First-principles data

- hexagonal Cu1 Se1 [P6_3mc], compare: structure: LDA DFT-LDA atomic volume 18.93 A^3/atom, LDA formation energy -0.089 eV/atom; vs measured: Cu1 Se1 (P63/mmc): volume = 19.31 Å³/atom (diffraction); Cu1 Se1 (α, P63/mmc): formation enthalpy = -39.5 kJ/mol (298.15 K, direct synthesis calorimetry)
- orthorhombic Al1 Cs1 Sb4 [Pnma]: HSE06 formation energy from the elements -0.32 eV/atom
- rhombohedral Ge3 O12 Sn5 [R-3]: r2SCAN formation energy from the elements -1.64 eV/atom
- orthorhombic Cu1 Rb1 S2 Se1 Th1 [Cmcm], elements: metals: HSE06 (remark: another defect is cheaper) lowest antisite pair formation energy 2.71 eV
- Ba2TiO4 [I4/mmm]: an optimally tuned hybrid with spin-orbit coupling calculated band gap Eg 3.65 eV
- monoclinic Bi1 O2 [C2/c], (11-1) slab, slab: large: the study of adsorption in HSE06+D4 (starting from r2SCAN's structures) ΔE_ads(OH) at the HSE06-D4 level 1.18 eV
- trigonal Al2 O7 Si2 [P-31m]: r2SCAN shear modulus of elasticity 93 GPa, Young's modulus 238 GPa
- orthorhombic Ba1 Nb2 O3 [Cmcm]: r2SCAN density 6.80 g/cc, cohesion energy 6.40 eV/atom, Fermi-level density of states 0.295 per eV per atom
- rhombohedral Ni1 Pt1 Te2 [R3m], (0001) slab, sites: 1: RPA, on RPBE's structures oxygen adsorption energy in the random phase approximation 2.26 eV, ΔE_ads of OH at the RPA level 0.98 eV, ΔE_O* − ΔE_OH* at the RPA level 1.28 eV
- cubic Li2 O1 [Fm-3m]: r2SCAN net magnetic moment μ 0.00 μ_B/atom
- tetragonal Ba1 Mg9 Pt2 [I4_1/amd]: r2SCAN mean atomic volume 22.2 A^3/atom
- orthorhombic Ga1 O1 [Pnnm]: r2SCAN net magnetic moment μ 0.00 μ_B/atom
- orthorhombic In1 La1 S3 Se1 Sr1 [Pnma]: HSE06 calculated band gap Eg 2.43 eV
- monoclinic Dy1 P2 Se6 Tl1 [P2_1]: HSE06 (remark: 4f levels left out) calculated minimum vertical gap between the valence and conduction bands 2.33 eV, bandgap calculated with spin–orbit coupling (SOC) 2.04 eV; vs measured: band gap = 2.03 eV (powder, diffuse reflectance)
- monoclinic Al2 B1 Cu1 Ge1 N8 Si2 Zn1 [Pc]: HSE06 calculated band gap Eg 3.65 eV
- tetragonal Cs1 La1 Te4 [P4/nbm], (001) slab: r2SCAN E_vac − E_VBM 1.66 eV